At the PBEsol level, a silicon-on-boron substitution in AlBSb2 (No. 160) (1 in 7) shows a substitution energy E_sub of -0.57 eV.
According to MACE-MPA-0 (machine-learned potential), the (11-20) surface of SrCuSb (P63/mmc) (4.5 Å film) has a surface energy σ of 0.71 J m⁻².
According to MACE-MPA-0 (machine-learned potential), orthorhombic NiGe has a volume of 13.7 Å^3/atom. Measurements on it find a volume of 13.40 Å³/atom (diffraction).
At the r2SCAN+D3(BJ) level, an isolated sheet of 1T-TiSe2 (2 layers) shows a density of states within about 0.2 eV of the Fermi energy of 0.231 states/eV per atom.
According to PBE, Ge substituting for Be (site 5 of 10) in Be24HfMn (C2/m) (1 in 24) has a density of states within about 0.4 eV of the Fermi energy of 0.193 states/eV per atom, a spin polarization near the Fermi level of 0.06 %, a net μ_spin per cell of 2.047 μB and a maximum local spin moment of 2.441 μB.
According to r²SCAN, a neutral Si vacancy in β-tin Si (I41/amd) (32-atom cell) has a density of states within about 0.4 eV of the Fermi energy of 0.342 states/eV per atom.
According to PBE+D3(BJ), a sheet of WSSe (P-3m1) (4 layers) has an energy of cleavage of 0.57 J m⁻².
According to r²SCAN, the (001) surface of monoclinic InGaO3 (C2/m) (17.7 Å film) has an EA of 5.59 eV.
At the PBE level, Bi2O2S (I4/mmm) shows a calculated width of the largest electronic gap close to EF of 0.741 eV and a calculated gap between the highest occupied and lowest unoccupied levels of 0.741 eV.
According to r²SCAN, the (100) surface plane of AgCuIn2S4 (No. 82) (14.0 Å film) has an ionization potential (IP) of 5.24 eV.
At the PBE+D3(BJ) level, a neutral Se vacancy (site 2 of 7) in Ga8Se7S (P3m1) (48-atom cell, from the pure elements) shows a formation energy of 2.77 eV.
According to LDA, LiFeSTe (No. 156) has a density of states within about 0.4 eV of the Fermi energy of 0.664 states/eV per atom.
At the PBEsol level, the (101) surface plane of BaIr2P2 (No. 139) (3.8 Å film) shows a work function φ of 4.56 eV.
According to PBEsol, the (11-20) surface plane of PbMgSe2 (No. 166) (4.1 Å film) has an ionization potential (IP) of 5.29 eV.
According to PBE, PdZnAl4 (No. 97) has a lowest zone-center optical phonon frequency (negative if imaginary) of 110.2 cm^-1.
At the PBE+D3(BJ) level, As substituting for Se (site 2 of 6) in Ta2Se3Te (P3m1) (1 in 18) shows a substitution energy E_sub of 0.97 eV.
At the PBE level, CdZn3O4 (Amm2) shows a unit cell dimension a of 3.350 Å, a cell length b of 8.008 Å, a unit-cell edge length c of 8.409 Å, a calculated density of 5.485 g/cm^3, an average nearest-neighbour interatomic distance of 2.013 Å and an average distance d_avg from Cd to the 4 nearest atoms of 2.200 Å.
According to HSE06@PBE, the (111) surface plane of Na2O (No. 225) (16.0 Å film) has a calculated minimum direct band gap of 3.052 eV.
At the HSE06@PBE level, a neutral oxygen vacancy defect (next to 1 Hf and 1 Zr) in HfZr3O8 (No. 121) (24-atom cell) shows a calculated width of the largest electronic gap close to EF of 3.536 eV and a calculated gap between the highest occupied and lowest unoccupied levels of 1.986 eV.
According to r²SCAN, α-quartz SiO2 (No. 152) (remark: doubtful: it includes the strain energy of another functional's geometry) has a heat of formation of -3.06 eV/atom. In experiments on it, the formation enthalpy is -911 kJ/mol (α quartz, 298.15 K).
At the LDA level, ZnAl2O4 spinel shows a unit cell dimension a of 8.025 Å. In experiments on it, a = 8.1 Å (H1_1 (spinel type), diffraction).
At the vdW-DF-cx level, the (010) surface plane of monoclinic HfO2 (No. 14) (10.3 Å film) (remark: doubtful: it includes the strain energy of another functional's geometry) shows a surface energy σ of 3.00 J m⁻².
According to LDA, the (100) surface plane of PtZnAl4 (No. 97) (12.3 Å film) has an average nearest-neighbour interatomic distance of 2.529 Å, a slab thickness between the outermost nuclei of 10.73 Å and a minimum atomic pair distance r_min of 2.467 Å.
According to r²SCAN, the (010) surface plane of HfSiO4 (No. 65) (12.9 Å film) (remark: doubtful: it includes the strain energy of another functional's geometry) has a surface energy σ of 1.41 J m⁻².
At the optB88-vdW level, an isolated sheet of GaTe shows an EA of 3.69 eV.
According to r²SCAN, the (10-10) surface plane of Mg2Pb (No. 164) (8.8 Å film) has a work function φ of 3.75 eV.
At the PBEsol level, the (100) surface of Mg5ZnO6 (C2/m) (12.7 Å film) shows an ionization potential (IP) of 5.06 eV.
At the PBEsol level, the (100) surface plane of Pb4SnSe5 (No. 139) (4.3 Å film) shows an ionization potential (IP) of 4.67 eV.
According to r2SCAN+D3(BJ)-ATM, the (110) surface plane of TiAgAl2 (No. 123) (10.2 Å film) has a calculated band gap of 0.00 eV.
At the LDA level, the (11-20) surface plane of PdAuSn2 (No. 164) (4.2 Å film) (remark: doubtful: it includes the strain energy of another functional's geometry) shows a surface energy σ of 0.94 J m⁻².
According to r2SCAN+SOC, a (101) film of Th2Al (about 11 Å thick, with Sc for the outermost Th) has a density of states within about 0.2 eV of the Fermi energy of 1.075 states/eV per atom.
At the PBEsol level, a neutral zinc vacancy defect (site 2 of 3) in MgZnO2 (No. 156) (36-atom cell) shows a mean outward relaxation of the nearest neighbours around the defect of 0.219 Å and a max. displacement of host atoms of 0.243 Å.